{"formula": "cubic BaZrO3", "sg": "Pm-3m", "case": "N substituting for O, 16.7% N", "xc": "rev-vdW-DF2", "calculated width of the largest electronic gap close to EF [eV]": 1.849, "lab value": "undoped BaZrO3 (cubic perovskite, Pm-3m): band gap = 5.3 eV"}
{"formula": "stishovite (SiO2)", "sg": "P42/mnm", "case": "under +1% of biaxial strain in the (001) plane", "xc": "revPBE", "calculated width of the largest electronic gap close to EF [eV]": 5.108, "calculated HOMO-LUMO gap [eV]": 5.108, "lab value": "unstrained SiO2 (P42/mnm): optical gap = 8.75 eV (single crystal, 290 K, optical absorption threshold)"}